| formula | symmetry | system | theory | remark | result | lab value |
|---|---|---|---|---|---|---|
| rhombohedral KIO3 | R3m | on the r2SCAN+D4 structure | r2SCAN | - | clamped-ion dielectric permittivity ε(∞) 3.51 | - |
| TmPt2 | Fd-3m | - | RPBE | - | cell volume per atom 19.0 Å³/atom | volume = 17.97 Å³/atom (diffraction) |
| TbPO4 | I41/amd | - | r²SCANh | 4f levels left out | theoretical minimum direct band gap 7.82 eV | - |
| half-Heusler titanium cobalt antimonide | - | - | optB86b-vdW | - | bulk modulus K 150 GPa | - |